[r2SCAN+rVV10] orthorhombic GeS in Pnma: cell volume per atom = 21.2 Å³/atom; vs expt.: volume = 20.54 Å³/atom (diffraction)
[GGA-PBEsol] wurtzite GeC in P63mc, at 4.5 GPa: cell volume per atom = 11.6 Å³/atom
[PBE+D3(BJ)] 1T-TaSe2 in P-3m1, -2% biaxial strain in the (0001) plane: lattice constant a = 3.371 angstrom, unit cell dimension c = 6.216 angstrom, mass density = 9.196 g/cm^3, avg. NN distance r_NN = 2.585 angstrom, distance from tantalum to the closest atom in its first coordination shell = 2.585 angstrom, first-shell Ta bond distance (max.) = 2.585 angstrom; vs expt.: unstrained TaSe2 (1T, P-3m1): a = 3.477, c = 6.272 Å, density = 8.569 g/cm³
[HSEsol] trigonal HfS₄Sn in P3̄m1: theoretical E_g (direct) = 2.374 eV
[GGA-PBEsol] Pd2GeSi in P21/m, +2.4% biaxial strain in the (001) plane, other dimensions held: DOS within ~0.2 eV of E_F = 0.255 states/eV per atom, strain energy = 17.16 meV per atom, ⟨σ_∥⟩ (tension positive) = 7.196 GPa
[GGA-PBEsol] orthorhombic Li₂Se₂V in Fmm2: DOS within ~0.2 eV of E_F = 0.532 states/eV per atom, near-E_F spin polarization = 90.60 %, maximum site-projected spin moment = 2.406 μ_B
[r²SCAN] hexagonal As₂PTlZn₃ in P6̄m2: DOS within ~0.2 eV of E_F = 0.436 states/eV per atom
[PBE+D3(BJ)] 1T-HfS2 in P-3m1, -1% biaxial strain in the (0001) plane: lattice constant a = 3.562 angstrom, unit cell dimension c = 5.776 angstrom, mass density = 6.346 g/cm^3, avg. NN distance r_NN = 2.528 angstrom, distance from sulfur to the closest atom in its first coordination shell = 2.528 angstrom, first-shell S bond distance (max.) = 2.528 angstrom; vs expt.: unstrained HfS2 (CdI2 type, P-3m1): a = 3.635 Å; unstrained HfS2 (hexagonal, P-3m1): density = 6 g/cm³
[SevenNet-0 (machine-learned potential)] trigonal Cs₅I₆Rb in P3̄m1 (remark: without LO-TO splitting): highest optical phonon frequency at Γ = 68 1/cm
[DFT-LDA] PbCaRu2O6 in I-42m: net spin moment = 0.21 μB per atom
[GGA-PBEsol] IrCu in P-6m2 (remark: without LO-TO splitting): highest optical phonon frequency at Γ = 249 1/cm
[MACE-MPA-0 (machine-learned potential)] rhombohedral C₅CrTi₄ in R3̄m, (0001) plane strained biaxially by -1.5%: strain energy = 7.926 meV per atom, ⟨σ_∥⟩ (tension positive) = -8.922 GPa
[RPBE] 21R-CSi in R3m (remark: doubtful: it includes the strain energy of another functional's geometry): total energy with respect to the P63mc structure = -0.06 meV per atom
[GGA-PBE] hexagonal PW in P6̄m2: Θ_D (elastic) = 464.6 K; vs expt.: PW (Pnma): Debye temperature = 472 K (single crystal, calorimetric, low-temperature specific heat)
[GGA-PBEsol] trigonal CMoSiW in P3m1, (0001) plane strained biaxially by +2%: strain perpendicular to the (0001) plane = -1.340 %
[rev-vdW-DF2] trigonal C₃GePb₄ in P3m1: cell volume per atom = 22.0 Å³/atom